DFT results

compound; space group; method; bulk modulus B [GPa]; experiment
orthorhombic iron cobalt nickel boride Fe₂CoNi₃B₃; Fmmm; DFT (r2SCAN); 259; -
monoclinic RbTlFeCrVO₅(PO₄); C2/m; r2SCAN+U; 41; -
monoclinic thorium(IV) carbide (ThC); C2/m; DFT (r2SCAN); 101; ThC (Fm-3m): bulk modulus 109 GPa
rhombohedral Fe₂Co₂Rh intermetallic; R3̄m; DFT (r2SCAN); 203; -
trigonal titanium manganese gallium silicide Ti₆Mn₉Ga₂Si; P3̄m1; DFT (r2SCAN); 86; -
orthorhombic calcium rhenium oxide CaReO₃; Pnma; DFT (r2SCAN); 197; -
orthorhombic MnCo₃NiAl₄ intermetallic; Cmmm; DFT (r2SCAN); 160; -
tetragonal barium magnesium titanium telluride BaMgTiTe₄; I4̄; r2SCAN+rVV10; 23; -
monoclinic NiCuCd₂Zn₂ intermetallic; C2/m; r2SCAN+rVV10; 119; -
tetragonal Ti₃W₅Ru₂ intermetallic; P4/mmm; DFT (r2SCAN); 255; -
tetragonal Fe₄GeSi₄; P4mm; DFT (r2SCAN); 225; -
monoclinic Ge₂ON₂; C2/m; DFT (r2SCAN); 216; -
Ti6CN3; P21/m; DFT (r2SCAN); 214; -
monoclinic MgSc₂ON₂; P2₁/m; DFT (r2SCAN); 184; -
wurtzite magnesium selenide; P6₃mc; DFT (r2SCAN); 50; MgSe (Fm-3m): bulk modulus 62.8 GPa (powder, energy-dispersive X-ray diffraction under pressure)
orthorhombic vanadium(II) oxide (VO); Pmmn; DFT (r2SCAN); 187; -
trigonal FePdPtCr₂Te₄; P3m1; DFT (r2SCAN); 30; -
orthorhombic strontium aluminum fluoride SrAl₂F₈; Cmmm; r2SCAN+rVV10; 84; -
tetragonal MgNb₃Fe₂Co₂Al₁₆; P4/mmm; DFT (r2SCAN); 127; -
tetragonal strontium lanthanum iron silicide SrLaFe₄Si₄; P4/mmm; DFT (r2SCAN); 77; -
β-Ge3N4; P63/m; DFT (r2SCAN); 199; bulk modulus 218 GPa (β)
monoclinic MgCrP₄O₁₂; C2/c; r2SCAN+U; 68; -
rhombohedral nickel tin arsenide Ni₄Sn₇As₆; R3̄; DFT (r2SCAN); 92; -
arsenopyrite-type RuSbS; -; r2SCAN+rVV10; 148; -